Computed values

Ge2Bi2S5, two-dimensional crystal, in the unit cell of Ge2Bi2Se5 by PBEsol → calculated energy gap 0.27 eV
rhombohedral Sc2C3N6 [R-3c, No. 167], 5 GPa by M06-HF → calculated energy gap 10.49 eV
cubic Ag2Li [Fd-3m, No. 227] by HSE06 → calculated energy gap 0.00 eV
Ga5AlSb3As3 [P3m1] by revPBE0 (remark: doubtful) → calculated energy gap 0.93 eV
MoSTe [P3m1], on the lattice of TiSTe by HSE06 → calculated energy gap 0.00 eV
tetragonal copper zinc germanium sulfide [P-42m, No. 111] by r2SCAN → calculated energy gap 0.22 eV; vs measured: Cu2ZnGeS4 (Pmn21): band gap 2.02 eV (300 K, polarized absorption)
monoclinic C4Cl2F6Te [C2/c, No. 15] by HSE06+D3(BJ) → calculated energy gap 4.23 eV
tetragonal AlMn3Ta2 [P4/mmm, No. 123], under biaxial strain of -1.2% in the (110) plane by optB86b-vdW → calculated energy gap 0.00 eV
WSn2S4Se2 [P1], P1 order by HSE06 → calculated energy gap 0.44 eV
tetragonal Al2CuTi [P4/mmm, No. 123], in the unit cell of TiPtAl2 by r2SCAN → calculated energy gap 0.00 eV
trigonal SnGeSSe3 [P3m1, No. 156], under biaxial strain of +2.4% in the (0001) plane by HSE06+D3 → calculated energy gap 0.74 eV
monoclinic Cr2GaNaO8 [C2/m, No. 12] by HSE06 → calculated energy gap 3.68 eV
monoclinic Co4WV3Ge4 [Pm, No. 6] by N12 → calculated energy gap 0.00 eV
cubic MnUBa2S6 [Fm-3m, No. 225], +0.5% axial strain in the [110] direction by HISS → calculated energy gap 1.21 eV
rhombohedral SnSSe [R3m, No. 160], in the unit cell of WSSe by optB86b-vdW → calculated energy gap 0.00 eV; vs measured: SnSSe (alloy, P-3m1): band gap 1.59 eV (nanostructure, diffuse reflectance)
tetragonal AlFe4Si3 [P4/mmm, No. 123], under biaxial strain of -2.4% in the (100) plane by MS-PBEl → calculated energy gap 0.00 eV
Hf2SnS4Se2 [P3m1], at 2 GPa by HSE12s → calculated energy gap 1.21 eV
monoclinic BiSn2Au [P2_1/m, No. 11] by OFR2 → calculated energy gap 0.00 eV
orthorhombic Mg4SSe2Te [Ama2, No. 40] by r2SCAN → calculated energy gap 2.35 eV
orthorhombic CoPtMo [Cmmm, No. 65] by OFR2 → calculated energy gap 0.00 eV
tetragonal Co2Fe3 [I4/mmm, No. 139] by PBEsol+SOC → calculated energy gap 0.00 eV
tetragonal AlPt4 [I4/m, No. 87] by HSE06 → calculated energy gap 0.00 eV
trigonal Mn2TiSe6 [P-3m1, No. 164], 4 GPa by r2SCAN → calculated energy gap 0.00 eV
cubic Sc2GeSe4 [Fd-3m, No. 227] by PBE0 → calculated energy gap 1.89 eV
GaB2As3 [Imm2] by optB88-vdW → calculated energy gap 0.79 eV
α-PbO [P4/nmm], +4.5% shear strain between [100] and [001] by HISS → calculated energy gap 2.15 eV; vs measured: PbO (P4/nmm): band gap 1.94 eV (an indirect gap, at 300 K, by optical absorption, on a single crystal)
rhombohedral Sr3Sb2O8 [R-3m, No. 166], under biaxial strain of +1% in the (0001) plane by HSE06 → calculated energy gap 4.39 eV
CaF2 [Fm-3m], -1.5% biaxial strain in the (110) plane by r2SCAN → calculated energy gap 8.08 eV; vs measured: unstrained CaF2 (Fm-3m): band gap 12.0 eV (298 K)
InBN2 [R3m] by DSH → calculated energy gap 2.08 eV
C6F4Cl2 [P21/c] by LDA → calculated energy gap 3.32 eV
monoclinic RuV10 [C2/m, No. 12], under biaxial strain of -1% in the (001) plane by HSE06 → calculated energy gap 0.00 eV
tetragonal CoIrTi4 [P4/mmm, No. 123], sheared by +1.2% between the [100] and [001] axes by r2SCAN → calculated energy gap 0.00 eV